Q: What does HSE06+D3 give for ilmenite sodium metaniobate?
A: The volume is 12.3 Å³ per atom.
Experimentally, it has a volume of 12.83 Å³/atom (diffraction).